First-principles data

Crystal	Space group	Case	Method	Remark	Result	experiment
Si₃CSn₂	Cm	neutral carbon vacancy, 36-atom cell	HISS	-	near-Fermi-level density of states (DOS, window half-width ≈ 0.4 eV) 0.089 states/eV per atom	-
majindeite (Mg₂Mo₃O₈)	-	-	GGA-PBEsol	doubtful: a label or description may not fit the structure that was computed	enthalpy of formation -2.25 eV per atom	-
Hf₂Ti₂Ni₄SiGe₃	Cm	-	r2SCAN meta-GGA	-	direction-averaged hole mass m_h (harmonic mean) 0.679 m_e; E_mix (ref. HfTiNi₂Si₂ and HfTiNi₂Ge₂, both R3m) 2.779 meV atom⁻¹	-
TiCo₂Al₂	R3m	(11-20) surface plane, 4.1 Å film	GGA-PBEsol	doubtful: the cells may differ in a second way, such as a distortion that only some of them made, so their differences needn't come from the stated change	near-Fermi-level density of states (DOS, window half-width ≈ 0.2 eV) 1.113 states/eV per atom; spin polarisation near the Fermi level -17.50 %; largest local magnetic moment (spin contribution) 1.403 μB	-
CuSn₄	P4/nbm	(101) surface plane, 6.4 Å film	N12	doubtful: it includes the strain energy of another functional's geometry	surface energy γ 0.43 J/m²	-
Ti₃V	-	thin film exposing the (110) face, about 11 Å thick, with Ta for the outermost Ti	GGA-PBEsol	-	near-Fermi-level density of states (DOS, window half-width ≈ 0.2 eV) 1.666 states/eV per atom	-
Ti₂SnN	R3m	-	GGA-PBEsol	-	B_0 158 GPa	-
Cd7S2Se3Te2	Cm	Bi substituting for Te (site 1 of 2), 1 in 6	DFT-LDA	doubtful: it includes the strain energy of another functional's geometry	substitution energy E_sub 1.62 eV	-
Ag₃AsO₄	P-43n	-	DFT-LDA	doubtful: it includes the strain energy of another functional's geometry	enthalpy of formation -0.70 eV per atom	formation enthalpy = -634 kJ/mol (at 298 K)
La₂Ni₂GeSi	P4mm	gallium on the silicon site, 1 in 4	HSE06 hybrid DFT	-	near-Fermi-level density of states (DOS, window half-width ≈ 0.4 eV) 0.515 states/eV per atom	-
Ti₂Rh₆B	Fm-3m	(111) surface plane, 4.5 Å film	HISS	-	computed energy band gap 0.00 eV	-
melilite-type Be₂Y₂SiO₇	-	-	HSE06 hybrid DFT	-	computed widest gap in the density of states around E_F 7.002 eV; computed HOMO-LUMO energy gap ΔE_HL 7.002 eV	-